First-principles data

At the rev-vdW-DF2+U level, the tantalum niobium tungsten oxide Ta2NbWO8 [Imm2] shows a DOS within ~0.4 eV of E_F of 0.394 states/eV per atom. According to r2SCAN+D3(BJ), P substituting for Se (site 5 of 8) in HfZrTi2Se8 [P3m1] (4.17% P) has a DOS within ~0.4 eV of E_F of 0.191 states/eV per atom. According to MACE-MPA-0+D3(BJ) (machine-learned potential), the (010) surface plane of silver indium bismuth oxide Ag3In2BiO6 [C2/m] (5.1 Å thick layer) has a surface energy σ of 1.00 J m-2. According to r2SCAN+D3(BJ), SnSSe [P3m1] has a computed width of the largest electronic gap close to E_F of 0.637 eV and a computed energy separation between the highest filled and lowest empty states of 0.637 eV. Measurements on SnSSe (alloy, P-3m1) find a band gap of 1.59 eV (nanostructure, diffuse reflectance). At the rigid-ion Morse (force field) level, the scandium aluminum oxide ScAlO3 [C2/m] shows a volume per atom of 10.9 Å3/atom. Measurements on ScAlO3 (Pnma) find a volume of 9.30 Å³/atom (283 K, diffraction). According to GGA-PBE, a neutral Ga vacancy in InGaO3 [R32] (40-atom cell) has a net μ_spin per cell of 3 Bohr magnetons and a highest spin moment of any atom of 0.316 Bohr magnetons. At the GGA-PBEsol level, ordered Ba0.5Ca0.5H2GeO4 [I-4] shows a volume per atom of 11.4 Å3/atom. According to PET-OMat-S (machine-learned potential), the (100) surface plane of Ag-Au-Sn compound AgAuSn [I4mm] (5.5 Å thick layer) has a surface energy σ of 0.61 J m-2. According to r²SCAN, the (11-20) surface plane of ordered Mg0.5Zn0.5S0.5Se0.5 [P3m1] (8.1 Å thick layer) has an E_vac − E_CBM of 3.28 eV. At the MACE-MPA-0+D3(BJ) (machine-learned potential) level, In2AlGaS2Se2 [Pm] shows a bulk modulus of 31 GPa. At the AM05 level, the (11-20) surface plane of CdSiCS [P3m1] (10.0 Å thick layer) shows an ionization energy of 4.54 eV. At the GGA-PBEsol level, chlorine-site tellurium (Te_Cl) (next to 3 Hf and 3 N) in a sheet of ordered Hf0.5Zr0.5NCl (1/8 substitution) shows a computed width of the largest electronic gap close to E_F of 1.135 eV and a computed energy separation between the highest filled and lowest empty states of 0.000 eV. According to PET-OMat-S+D3(BJ) (machine-learned potential), a neutral missing molybdenum atom (v_Mo) in ordered W0.5Mo0.5S1.5Se0.5 [P3m1] (24-atom supercell, referenced to the pure elements) has a formation energy of 5.53 eV. According to GGA-PBE, ordered Si0.5Ge0.5 [C2/m] has a cell parameter a of 13.15 Å, a cell length b of 3.969 Å, a cell length c of 11.22 Å, a theoretical density of 3.786 g/cc, a ⟨d_NN⟩ of 2.401 Å and a lattice angle β of the conventional cell of 115.2 degrees. According to GGA-PBE, neutral antisite aluminum on the scandium sublattice (Al_Sc) in indium scandium aluminum oxide In2ScAlO4 [P-3m1] (32 atoms per supercell) has an average outward movement of the atoms coordinating the defect site of -0.123 Å and a displacement d_max of the most displaced host atom of 0.124 Å. According to DFT-LDA, the (11-20) surface plane of Si2CGe [P3m1] (7.0 Å thick layer) (remark: doubtful: it includes the strain energy of another functional's geometry) has a surface energy σ of 0.73 J m-2.